| crystal | space group | system | theory | remark | top zone-centre optical mode [cm-1] | measured |
|---|---|---|---|---|---|---|
| SiGe | P-6m2 | -0.5% biaxial strain in the (10-10) plane | PBEsol | without LO-TO splitting | 469 | Si0.5Ge0.5 (diamond-type random alloy, Fd-3m): highest zone-centre phonon = 490 cm⁻¹ (film, 300 K, Raman scattering) |
| cesium titanium(IV) chloride (Cs2TiCl6) | #225 | - | PBE | without LO-TO splitting | 312 | - |
| TiCo | Pm-3m | - | MEAM (force field) | without LO-TO splitting | 307 | - |
| La2NiZrO6 | P4/mmm | - | SevenNet-l3i5 (machine-learned potential) | without LO-TO splitting | 718 | - |
| tetragonal lead titanium oxide | #99 | under biaxial strain of -3.6% in the (001) plane, other dimensions fixed | PBEsol | without LO-TO splitting | 658 | unstrained PbTiO3 (tetragonal, P4mm): highest zone-centre phonon = 794 cm⁻¹ (single crystal, A1(LO3) mode, Raman) |
| LaH2F | #191 | - | PBEsol | without LO-TO splitting | 1122 | - |
| carbon (C) | - | isolated sheet, biaxially strained in plane by -1.2% | AIREBO (force field) | without LO-TO splitting | 1875 | - |
| AuAg9InBi | #6 | - | MACE-MPA-0 (machine-learned potential) | without LO-TO splitting | 128 | - |
| Al4PSb3 | Pmm2 | +2% biaxial strain in the (001) plane, other dimensions held | PBEsol | without LO-TO splitting | 374 | - |
| MgCdTe2 | #123 | uniaxial strain ∥ [001]: -1.5%, transverse dimensions constant | r²SCAN | without LO-TO splitting | 165 | - |
| Ni2InAs | #31 | - | MACE-MPA-0 (machine-learned potential) | without LO-TO splitting | 245 | - |
| hcp metallic lithium | - | - | optB88-vdW | without LO-TO splitting | 318 | - |
| Mg5SeTe4 | #160 | - | MACE-MPA-0 (machine-learned potential) | without LO-TO splitting | 276 | - |
| K2InGaSe4 | #121 | - | LDA | without LO-TO splitting | 257 | - |
| LaTi2S4I | #123 | - | SevenNet-l3i5 (machine-learned potential) | without LO-TO splitting | 322 | - |
| MoNi2Al | #225 | - | PET-OMat-S (machine-learned potential) | without LO-TO splitting | 294 | - |
| Na2Mn2AsBi | #99 | - | MACE-MPA-0 (machine-learned potential) | without LO-TO splitting | 191 | - |
| Mn6FeNi7 | #123 | - | SevenNet-0 (machine-learned potential) | doubtful: it relaxed to a cell whose proportions differ from the given one's by over 8%; without LO-TO splitting | 239 | - |
| HfZrN | Cmmm | +2% uniaxial strain along [010], other dimensions held | r²SCAN | without LO-TO splitting | 538 | - |
| TiTaNi2Si4 | P2/m | - | MACE-MPA-0 (machine-learned potential) | without LO-TO splitting | 382 | - |
| KFe2Sb2 | #139 | - | MACE-MPA-0 (machine-learned potential) | without LO-TO splitting | 191 | - |
| HfSiO4 | F-43m | +2% biaxial strain in the (111) plane | PBE | without LO-TO splitting | 1031 | unstrained HfSiO4 (I41/amd): highest zone-centre phonon = 1018 cm⁻¹ (Raman spectroscopy) |
| potassium hexachloroniobate(V) (KNbCl6) | #216 | - | PBE+D3(BJ) | without LO-TO splitting | 362 | - |
| titania (TiO2) | #137 | same cell size and shape as HfO2 | PBE | without LO-TO splitting | 563 | unstrained TiO2 (P42/mnm): highest zone-centre phonon = 828 cm⁻¹ (300 K, polarised Raman) |